| Crystal | Space group | System | Method | Result | experiment |
|---|---|---|---|---|---|
| cubic dicalcium silicide | - | - | DFT (PBEsol) | net spin moment 0.00 μ_B/atom | - |
| tetragonal EuRu₄B₄ | P4₂/n | - | DFT (PBE) | E_f -0.41 eV atom⁻¹ | - |
| tetragonal Ag₂Zn₃ZrF₁₂ | P4/mmm | - | DFT (r2SCAN) | net spin moment 0.00 μ_B/atom | - |
| CsMgCl3 | P63/mmc | start: r²SCAN | GW (G0W0@r2SCAN) | calculated band gap 8.58 eV | band gap = 8.5 eV |